compound, space group, method, remark, formation enthalpy [eV per atom], observed
Ga4N3Bi, P-4m2, rev-vdW-DF2, doubtful: it includes the strain energy of another functional's geometry, -0.24, -
Ba2TiSnO6, P4mm, MACE-MPA-0 (machine-learned potential), -, -2.78, -
SmNd2CoSi2, Pnma, DFT (PBE), -, -0.60, -
SiSn, P63mc, DFT (r2SCAN), doubtful: it includes the strain energy of another functional's geometry, 0.16, -
Co3Ni2Si10, C2/m, PET-OMat-S (machine-learned potential), -, -0.44, -
Ni2PAs, C2/m, DFT (PBE), doubtful: it includes the strain energy of another functional's geometry, -0.35, -
ZrSi2GeO8, P-1, DFT-LDA, doubtful: it includes the strain energy of another functional's geometry, -2.88, -
FeCoGa2, Pmc21, DFT (PBE), -, -0.10, -
pyrite iridium(IV) oxide, -, SevenNet-l3i5 (machine-learned potential), -, -0.68, "IrO2 (tetragonal, P42/mnm): formation enthalpy = -249.4 kJ/mol (298 K)"
Ag2HgSiTe4, I-42m, DFT (PBE), -, -0.12, -
rock-salt SiC, Fm-3m, revTPSS, doubtful: it includes the strain energy of another functional's geometry, 0.26, "SiC (F-43m): formation enthalpy = -73.1 kJ/mol (give or take 0.033, at 298 K)"
rock-salt lithium iodide, -, SCAN, -, -1.49, formation enthalpy = -271 kJ/mol (cubic)